* monoclinic Cd5ZnO6(010) surface (C2/m, monoclinic), 14.7-Å-thick slab: optPBE-vdW work function φ 4.94 eV
* orthorhombic Ta2NbW3(010) surface (Cmmm, orthorhombic), 6.8-Å-thick slab: HSE06 work function φ 4.87 eV
* La5Se4S (I4/mmm), (100) surface, 6.3 Å film: PBEsol work function φ 2.45 eV
* Mg4CuZn, (100) slab, t ≈ 13 Å, outermost Mg atoms replaced with Ca: HSE06 work function φ 2.92 eV
* hexagonal Nb2CoAl3(10-10) surface (P63/mmc, hexagonal), 4.4-Å-thick slab: HSE06 work function φ 4.12 eV
* monoclinic PdCu4(010) surface (C2/m, monoclinic), 5.5-Å-thick slab: PBEsol work function φ 4.80 eV
* tetragonal BaPd2InGe(100) surface (P4/nmm, tetragonal), 9.0-Å-thick slab: HSE06 work function φ 3.27 eV
* Y3Fe2B2N3 (I4/mmm), (100) surface, 3.4 Å film: vdW-DF2 work function φ 3.55 eV
* monoclinic Fe2IrRh6(001) surface (C2/m, monoclinic), 19.3-Å-thick slab: EV93 work function φ 4.33 eV
* cubic RuFeRhGa(110) surface (F-43m, cubic), 4.2-Å-thick slab: PBEsol work function φ 4.86 eV
* tetragonal NiAlNO(101) surface (P4/nmm, tetragonal), 12.5-Å-thick slab: LDA work function φ 4.46 eV
* triclinic Ti2TaNb3(001) surface (P-1, triclinic), 13.8-Å-thick slab: r2SCAN+D3(BJ)-ATM work function φ 4.69 eV
* Ti2Pd2InBi (I-42d), (110) surface, 6.6 Å film: WC work function φ 3.85 eV
* tetragonal Y5Sn3(101) surface (I4/mcm, tetragonal), 8.1-Å-thick slab: PBEsol work function φ 3.39 eV
* Pd2Au6Al, (100) slab, thickness: approx. 14 Å, indexing: ordered cell: AM05 work function φ 4.94 eV
* tetragonal Ta8Ru(100) surface (I4/mmm, tetragonal), 9.7-Å-thick slab: HISS work function φ 3.91 eV
* rhombohedral V2IrC(11-20) surface (R3m, rhombohedral), 7.1-Å-thick slab: HSE06 work function φ 4.11 eV
* PbTe3 (P4/nmm), (100) surface, 8.9 Å film: optPBE-vdW work function φ 4.70 eV
* RhPtPd4 (C2/m), (001) surface, 12.6 Å film: r2SCAN+SOC work function φ 4.88 eV
* orthorhombic Ta3WMo8(001) surface (Immm, orthorhombic), 14.3-Å-thick slab: SCAN+rVV10 work function φ 4.18 eV
* tetragonal Sc4Ge2O(100) surface (I4/mmm, tetragonal), 8.3-Å-thick slab: r2SCAN+rVV10 work function φ 3.33 eV
* orthorhombic Mo3GeSi5(110) surface (Imm2, orthorhombic), 12.2-Å-thick slab: PBEsol work function φ 4.59 eV
* Ni3Ti-type TiPt3(0001) surface, 11.2-Å-thick slab: HSEsol work function φ 5.45 eV [measured: TiPt3 (Pm-3m): work function 5.02 eV (single crystal, (111) face, ultraviolet photoelectron spectroscopy)]
* tetragonal Zr2Rh2Au(100) surface (P4/mbm, tetragonal), 3.7-Å-thick slab: PBEsol work function φ 4.05 eV